Calculated properties

According to PBE+U, Lu2MnPtO6 (P21/c, monoclinic) has a magnetic moment of 0.00 μB per atom.
According to MACE-MPA-0+D3(BJ) (machine-learned potential), ordered InCl0.25I0.75 (P3m1, trigonal) has a V/N of 37.5 Å³/atom.
According to PBEsol, CaMgS2 (R-3m, rhombohedral) has a lowest optical phonon frequency at Γ (imaginary shown as negative) of 175.1 cm⁻¹.
Experiment gives unstrained GaPO4 (P3121) a band gap of 7.1 eV. According to PBE, alpha-gallium orthophosphate (P3121, trigonal) ((0001) in-plane biaxial strain of -0.75%) has a calculated smallest direct gap of 4.543 eV.
At the LDA level, GaSn2 (Fm-3m, cubic) shows an elastic stiffness coefficient c11 of 61.13 GPa, an elastic stiffness coefficient c12 of 50.50 GPa and an elastic stiffness coefficient c44 of -6.58 GPa.
At the r²SCAN+D3(BJ) level, lithium phosphide (Li3P) (Fm-3m, cubic) shows a Hill shear modulus of 44.21 GPa, a Young's modulus (Voigt–Reuss–Hill average) of 102.2 GPa, an elastic stiffness coefficient c11 of 76.46 GPa, an elastic stiffness coefficient c12 of 35.91 GPa and an elastic stiffness coefficient c44 of 73.96 GPa.
According to PBE+D4, 2H-silicon carbide has an energy relative to the Cm phase of -876.3 meV/atom.
According to PBE, Mn3InN (Pm-3m, cubic) has a V/N of 11.7 Å³/atom.
At the r²SCAN level, RbNiSbO4 (R-3) shows a magnetic moment of 0.00 μB per atom.
According to PBE, CsKCr4As4 (C2/m, monoclinic) (P = 4 GPa) has a V/N of 19.6 Å³/atom.
Experimentally, unstrained GeO2 (argutite (tetragonal), P42/mnm) has a = 4.395, c = 2.852 Å. Experimentally, unstrained GeO2 (α, tetragonal, P42/mnm) has a density of 6.239 g/cm³ (293 K). According to LDA, rutile GeO2 (P42/mnm) (+1.6% biaxial strain in the (001) plane) has a lattice parameter a of 4.442 Å, a unit-cell edge length c of 2.836 Å, a mass density of 6.210 g cm⁻³, a mean NN distance of 1.866 Å, a shortest bond length from Ge to its first coordination sphere of 1.866 Å and a maximum distance from Ge to its first-shell neighbors of 1.928 Å.
At the MACE-MPA-0+D3(BJ) (machine-learned potential) level, Sn2Ge3SiN8 (C2, monoclinic) shows a formation energy of -0.23 eV atom⁻¹.
According to PBEsol, Pb3SnTi2O9 (Pmm2, orthorhombic) (remark: doubtful) has a directionally averaged hole effective mass (harmonic mean) of 0.537 m_e.
According to PBEsol, a sheet of HfSnSSe3 (strained +1.5% along both in-plane axes) has an E(ε) − E(0) of 4.226 meV/atom and a mean in-plane stress (σ_xx + σ_yy)/2 (negative in compression) of 1.115 N/m.
According to r²SCAN, ordered Ta0.5Nb0.5N (Pm, monoclinic) has a shortest bond length from Nb to its first coordination sphere of 2.173 Å and a maximum distance from Nb to its first-shell neighbors of 2.184 Å.
At the PBEsol level, ZnSiBi2 (P3m1) shows a V/N of 31.1 Å³/atom.